Computed values

crystal, symmetry, case, functional, remark, result, experiment
Ta5NbIr4Pt2Al4Sb2, Amm2, -, r2SCAN, -, volume per atom 17.2 Å³ per atom, -
Ta18N17, P-6m2, -, r2SCAN, -, calculated energy gap 0.00 eV, -
Mg3Ti4ReN8, R-3m, -, "a learned potential, on a structure that the potential relaxed and DFT didn't", -, "volume of the MLFF-optimized structure without DFT optimization 9.51 Å³ per atom; MLIP formation energy (MLIP-relaxed structure, no DFT relaxation) -1.265 eV atom⁻¹; ΔE_MLIP vs. competing phases (MLIP-relaxed, not DFT-relaxed) 40 meV atom⁻¹", -
HgZn6O7, P6_3, -, r2SCAN+rVV10, -, ΔE_f -1.46 eV atom⁻¹, -
PbMg31Zn8O40, I4/m, -, G0W0@r2SCAN, -, calculated difference between the direct and fundamental G0W0 band gaps without excitonic effects 0.18 eV, -
HfO2 (hafnium oxide), Pbca, pH: 7, "a Pourbaix diagram (r2SCAN, with tabulated energies of ions and oxides)", -, "ΔG_pbx (pH 7, 1.23 V) 0.00 eV atom⁻¹; atomic fraction lost to dissolution or gas evolution at pH 7 and 1.23 V (excluding O and H) 0.00 %; PBR based on oxygen-containing solid products (pH 7, 1.23 V) 0.0", -
monoclinic GaAlO3, -, -, HSE06, -, mass density 4.89 g/cm3; decomposition energy (negative if stable) 1 meV atom⁻¹, -
NaCl-type terbium phosphide, -, -, r2SCAN, -, ΔE_f -1.88 eV atom⁻¹, -
beta-gallium nitride, -, -, DD-RSH-CAM with spin-orbit coupling, -, calculated energy gap 3.41 eV, "band gap 3.24 eV (zincblende, 300 K, direct)"
LiHgCdInS4, P2/m, -, HSE06+D3, -, volume per atom 22.6 Å³ per atom, -
NaSr3BiSe2, C2, -, r2SCAN, -, net magnetic moment μ 0.00 Bohr magnetons per atom, -
TiSiO4 (titanium orthosilicate), Pnma, -, r2SCAN, -, volume per atom 22.7 Å³ per atom, -
α-silver gallium oxide, R-3m, -, r2SCAN, -, mass density 7.27 g/cm3; decomposition energy (negative if stable) -63 meV atom⁻¹; cohesive energy 4.27 eV atom⁻¹, -
GdGe39SbTe8Se31, P1, -, r2SCAN, the magnetic order is undecided, highest magnetic moment on any atom 7.00 μ_B, -
Ni12Zn9Sn2Ge, P-3m1, -, r2SCAN, -, ΔE_f -0.20 eV atom⁻¹, -
L12 ScIn3, -, -, r2SCAN, -, compression modulus 65 GPa, -
InGaN2, I-42d, (110) facet, band alignment in G0W0 (on r2SCAN's bands), -, G₀W₀ ionisation potential (IP) 6.46 eV; G0W0 electron affinity of the most stable surface 4.93 eV, -
hcp cadmium, -, (10-13) facet, r2SCAN+rVV10, -, work function 4.12 eV, "Cd (A3, P63/mmc): work function 4.1 eV"
IrCu2Zn, P4/mmm, (212) facet, r2SCAN, -, γ_surf 1.98 J m⁻², -
YRh3O6, C2/m, -, r2SCAN, -, net magnetic moment μ 0.00 Bohr magnetons per atom, -
PbZrO4, P2/c, "neutral O vacancy, O-rich", r2SCANh, -, E_f 2.35 eV, -
BaPdPt2, R-3m, -, r2SCAN, -, compression modulus 123 GPa, -
NiTc2O8, P2_13, -, r2SCAN+U, -, volume expansion upon Li insertion -0.3 %; average Li insertion potential vs. Li metal 2.01 V; energy of the Li-filled structure relative to competing phases 43 meV atom⁻¹; lithium uptake in atoms per formula unit 0.25; average binding energy of interstitial Li 2.01 eV, -
Y2RuIr, Fm-3m, (110) surface, r2SCAN, "on (110), next to Ru and Y", CH4 dissociated-state energy with the fragments next to each other (r2SCAN meta-GGA) -1.61 eV, -